First-principles data

ordered W<sub>0.5</sub>Mo<sub>0.5</sub>S<sub>2</sub> (P-6m2, #187), (0001) biaxial strain, ε = +0.75% | GW (G₀W₀@LDA) | calculated band gap: 1.3 eV [experimental value: unstrained W0.5Mo0.5S2 (alloy, P63/mmc): band gap 1.4 eV (photoluminescence at ambient conditions)]
ordered PbS<sub>0.25</sub>Se<sub>0.5</sub>Te<sub>0.25</sub> (Pmmm, #47) | DFT-PBEsol | calculated band gap: 0.0 eV
CdZnS2 (R3m) | DFT-PBE (remark: doubtful: the differences between the cells may be largely numerical noise or rounding) | mean electron effective mass: 0.14 electron masses
MnB<sub>2</sub> (manganese diboride) (P6/mmm, #191) | DFT (r2SCAN) (remark: not the ground state) | density of states within about 0.2 eV of the Fermi level: 0.405 states/eV per atom | mean Fermi velocity: 3.213 10⁵ m/s | spin polarisation near the Fermi level: 52.55 % | largest spin moment on one atom: 2.986 μB [experimental value: ordered moment 2.6 μB (powder, for Mn, neutron diffraction)]
Cs2SbCl6 (I41/amd) | MACE-MPA-0 (machine-learned potential) | volume: 37 Å³ per atom
ordered WS<sub>1.5</sub>Se<sub>0.5</sub> (P-3m1, #164) | PBE+D3(BJ) | lowest optical phonon at the zone centre (negative if imaginary): 19.20 cm⁻¹
ordered SnS<sub>0.5</sub>Se<sub>1.5</sub> (P-3m1, #164) | PBE+D3(BJ) (remark: doubtful) | density of states within about 0.4 eV of the Fermi level: 0.391 states/eV per atom
MoS2, sheet, +0.8% biaxial strain in its plane | PET-OMAD-S (machine-learned potential) | lowest optical phonon at the zone centre (negative if imaginary): 261.6 cm⁻¹
ordered Mg<sub>0.2</sub>Zn<sub>0.8</sub>O (Cm, #8), (100) biaxial strain, ε = +0.5% | HSE06@PBE | calculated smallest direct gap: 2.894 eV [experimental value: Mg0.2Zn0.8O (alloy, Fm-3m): smallest direct gap 4.73 eV (film, abstract says band gap)]
Sr2Tl2NP (Pmmm), at 1 GPa | DFT-PBEsol | density of states within about 0.2 eV of the Fermi level: 0.498 states/eV per atom
BiNb<sub>2</sub>PS<sub>4</sub> (P-3m1, #164) | DFT-PBE | volume: 20 Å³ per atom
SrIrCd<sub>4</sub> (Pmma, #51), (001) biaxial strain, ε = -1.5% | DFT-PBEsol | volume: 23 Å³ per atom
ordered Sn<sub>0.5</sub>Ge<sub>0.5</sub>Te (Pmn2<sub>1</sub>, #31), at p = 3 GPa | rev-vdW-DF2 | density of states at the Fermi level: 0.070 states/eV per atom
ordered Ge<sub>1.5</sub>Si<sub>1.5</sub>N<sub>4</sub> (R-3m, #166) | DFT-PBE | mean electron effective mass: 0.35 electron masses
Mg<sub>3</sub>AlGaO<sub>6</sub> (R3m, #160) | DFT-PBEsol | mean electron effective mass: 0.33 electron masses
TlAlAs<sub>2</sub> (P4/mmm, #123) | DFT (r2SCAN) (remark: doubtful: it relaxed to a cell whose proportions differ from the given one's by over 8%) | density of states within about 0.2 eV of the Fermi level: 0.407 states/eV per atom | mean Fermi velocity: 8.192 10⁵ m/s
cristobalite-type AlPO4 (I-4) | DFT (LDA) | shear modulus (Hill average): 19.69 GPa | Young's modulus (Hill average): 43.24 GPa | elastic constant C11: 61.85 GPa | elastic constant C12: -28.01 GPa | elastic constant C13: 11.92 GPa [experimental value: AlPO4 (berlinite, P3121): shear modulus 33 GPa (single crystal, 298 K, isotropic average)]
Zr<sub>2</sub>TiSiO<sub>8</sub> (I-4, #82) | MACE-MPA-0+D3(BJ) (machine-learned potential) | elastic constant C11: 321.8 GPa | elastic constant C12: 203.5 GPa | elastic constant C13: 131.8 GPa | elastic constant C33: 290.5 GPa | elastic constant C44: 26.15 GPa
MnFePtNi9 (P4mm), +2% biaxial strain in the (110) plane, other dimensions held | DFT-PBE | mean distance to the nearest neighbour: 2.534 Å | shortest distance from Fe to its first shell of neighbours: 2.529 Å | longest distance from Fe to its first shell of neighbours: 2.591 Å
HfNb<sub>3</sub>N<sub>4</sub> (Imm2, #44) | DFT (r2SCAN) | volume: 11 Å³ per atom
Mg5ZnO6 (C2/m), +1.2% biaxial strain in the (001) plane | DFT-PBEsol | volume: 10 Å³ per atom
LaSc2S4I (P4/mmm), on the lattice of LaSc2S4Br | hybrid DFT (HSE06) | calculated band gap: 1.5 eV
SiO2 (P6222), +3% biaxial strain in the (10-10) plane | DFT-PBE | lattice constant c: 5.756 Å | density: 2.305 g/cm³ | mean distance to the nearest neighbour: 1.634 Å | shortest distance from O to its first shell of neighbours: 1.631 Å | longest distance from O to its first shell of neighbours: 1.644 Å | strain normal to the (10-10) plane: -3.051 % [experimental value: unstrained SiO2 (β-quartz, P6222): a = 4.999, c = 5.459 Å, density 2533 kg/m³ (high-temperature phase)]
ordered Ta<sub>0.5</sub>Nb<sub>0.5</sub>Ru (P4/mmm, #123), (001) biaxial strain, ε = -2.4% | PET-OMat-S (machine-learned potential) | lowest optical phonon at the zone centre (negative if imaginary): 101.9 cm⁻¹